γ-MoNi3; r2SCAN+rVV10; volume 11.4 Å^3/atom; vs experiment: volume 11.90 Å³/atom (diffraction)